Simulation summary

When the (010) surface of Lu2Sc3N5 in Immm (9.2 Å film) is calculated with PET-OMAD-S+D3(BJ) (machine-learned potential), the surface energy is 1.83 J/m2.
We ran DFT-LDA on ordered Al₀.₅Ga₀.₅As in Cm, No. 8 and found that its shortest distance between two atoms is 2.434 Å.
We ran DFT (PBE) on the (10-10) surface of TaCu in R-3m (6.5 Å film) and found that its computed band gap is 0.00 eV.
When the CaC₂-II (010) surface in C2/c, No. 15 (6.1 Å slab) is calculated with r2SCAN meta-GGA, the surface energy is 0.98 J/m2.
We ran RPBE on neutral lithium at an interstitial site in PbGeSi₁₄ in P4̄2m, No. 111 (supercell size: 32 atoms, reference: pure elements) (remark: doubtful: it includes the strain energy of another functional's geometry) and found that its defect formation energy is 0.22 eV.
When a sheet of MoSSe in P-3m1 (3 layers) is calculated with HSE06@PBE, the computed band gap is 1.24 eV. Measurements on MoSSe (Janus 1H monolayer, P3m1) find an optical gap of 1.75 eV (monolayer, 77 K, photoluminescence).
We ran r2SCAN meta-GGA on Ta₂O₅ in Cmmm, No. 65 (remark: doubtful: it includes the strain energy of another functional's geometry) and found that its energy of formation is -3.10 eV/atom. In experiments on Ta2O5 (phase not stated), the formation enthalpy is -2020 kJ/mol, or -2.99 eV/atom.
We ran HSE06@PBE on a two-dimensional structure of ZnCd₂Cl₆ in C2/m, No. 12 (2-layer) and found that its electron affinity is 3.70 eV.